DFT results

Ca1 Sn1 Te2 (#123), -3% biaxial strain in the (001) plane | revTPSS | volume 30.3 Å³ per atom
Ge1 O6 Ru2 (#162) | HSE06 hybrid DFT | calculated band gap 0.00 eV
TaP (tantalum phosphide) (#109) | DFT (PBEsol) | volume 15.5 Å³ per atom
GaIn3As4 (P-3m1), +1.5% shear strain between [1-100] and [0001] | r2SCAN meta-GGA | energy relative to the unstrained cell 0.319 meV/atom | shear stress 0.285 GPa
Ir1 Lu2 Ni3 (#166), on the lattice of Sc2IrNi3 | DFT-LDA | density of states within about 0.2 eV of the Fermi level 0.817 states/eV per atom
GaSb2O4Br (P4/mmm) | DFT (PBEsol) | calculated smallest direct gap 1.627 eV
Co1 Ru1 Si3 V1 (#160) | SevenNet-0 (machine-learned potential) | elastic constant C44 14.92 GPa | Poisson's ratio (Hill average) 0.472 | longitudinal speed of sound in a polycrystal 5.891 km/s | transverse speed of sound in a polycrystal 1.349 km/s | elastic Debye temperature 188.8 K
SiO2 (silica) (#72), -1.2% uniaxial strain along [100] | HSE06 hybrid DFT | calculated smallest direct gap 7.840 eV [measured: unstrained SiO2 (P42/mnm): optical gap = 8.75 eV (single crystal, 290 K, optical absorption threshold)]
Ca1 N2 Zr1 (#166), +0.5% biaxial strain in the (0001) plane | PET-OMat-S (machine-learned potential) | volume 13.5 Å³ per atom
Sn (C2/m) | DFT (PBEsol) | density of states within about 0.2 eV of the Fermi level 0.071 states/eV per atom
Hg6 Mg1 Se5 Te2 (#160) | N12 | calculated band gap 0.00 eV
In1 Ni1 Pd1 Sn2 (#156) | HSE06 hybrid DFT (remark: without LO-TO splitting) | top optical phonon 163 cm⁻¹
MgY2O4 (Cmce) | HSE06 hybrid DFT | calculated band gap 5.73 eV
Ir1 Mg1 Sc1 Si1 (#216) | DFT-LDA | hole mass (harmonic mean over directions) 0.496 m_e
Mn3WV8 (P-4m2) | SCAN (remark: doubtful) | density of states within about 0.4 eV of the Fermi level 0.922 states/eV per atom | spin polarisation near the Fermi level 11.27 % | largest spin moment on one atom 3.423 μB
F6 Pd1 Tl2 (#225) | r2SCAN meta-GGA | lowest optical phonon at the zone centre (negative if imaginary) 44.17 cm⁻¹ | mean electronic relative permittivity 2.981 | long-wavelength refractive index (mean over directions) 1.727 | birefringence (extraordinary less ordinary index) 0.000
GeSb2Te4 (GST124) (#160), -2% biaxial strain in the (0001) plane | r2SCAN+rVV10 | volume 30.8 Å³ per atom
Ba1 O1 Te1 Zn1 (#186) | DFT (PBEsol) | static permittivity 12.1
F6 Pb1 Zn1 (#148), +3% uniaxial strain along [1-100] | AM05 | lowest optical phonon at the zone centre (negative if imaginary) 98.11 cm⁻¹
hexagonal close-packed aluminum, -1.6% uniaxial strain along [0001] | vdW-DF3-opt1 | lowest optical phonon at the zone centre (negative if imaginary) 143.1 cm⁻¹
Cs3 Cu1 Rb2 Sb2 (#166) | r2SCAN meta-GGA | calculated smallest direct gap 1.701 eV
H6 Li2 Mg1 Zn1 (#146) | r2SCAN meta-GGA | energy of formation -0.21 eV per atom
Ac1 H1 Na1 Sb1 (#187), +2% uniaxial strain along [0001] | r2SCAN meta-GGA (remark: without LO-TO splitting) | top optical phonon 798 cm⁻¹
Be1 Pb3 S4 (#121) | vdW-DF3-opt1 (remark: doubtful: it includes the strain energy of another functional's geometry) | energy of formation -0.51 eV per atom
Pd1 Sr1 Zn4 (#187) | DFT (PBEsol) | longitudinal speed of sound in a polycrystal 4.042 km/s | transverse speed of sound in a polycrystal 2.025 km/s | elastic Debye temperature 258.7 K
ordered Mo0.25W0.75O3 (#6) | HSE06 hybrid DFT (remark: doubtful: two programs disagree under PBEsol) | calculated smallest direct gap 2.610 eV
Hf1 N4 Nb1 W2 (#156) | r2SCAN+rVV10 | energy of formation -0.82 eV per atom
Ag1 Au5 (#65), +1% uniaxial strain along [010] | PET-OMAD-S (machine-learned potential) | energy relative to the unstrained cell 0.273 meV/atom | uniaxial stress, positive in tension 0.527 GPa
In1 Li1 P1 (#164) | DFT (PBEsol) | lowest optical phonon at the zone centre (negative if imaginary) 57.15 cm⁻¹
Al3 Cu3 Nb1 Ti1 (#99) | PET-OMAD-S (machine-learned potential) | volume 14.4 Å³ per atom
Li2 Sr1 Te2 (#164) | WC | hole mass (harmonic mean over directions) 0.404 m_e
Br4 Li1 Na1 Sr1 (#8), at 3 GPa | r2SCAN meta-GGA (remark: without LO-TO splitting) | top optical phonon 271 cm⁻¹